α-cristobalite-like CO2, (001) biaxial strain, ε = -1.2% / PET-OMat-S (machine-learned potential) / volume per atom: 7.7 Å^3/atom [experiment: unstrained CO2 (Pa-3): volume 14.82 Å³/atom (150 K, diffraction)]
WMoSe2Te2 [P-6m2] / PBE+D3(BJ) / lowest ω_opt(Γ) (< 0 if imaginary): 30.66 cm⁻¹
Co3Fe [Cmmm, No. 65], ε_[001] = +0.75%, uniaxial / EAM (force field) / volume per atom: 11.2 Å^3/atom
Ta2Ni2Cd2O9 [P-3c1, No. 165] / PBE+U / net magnetization: 0.27 μ_B/atom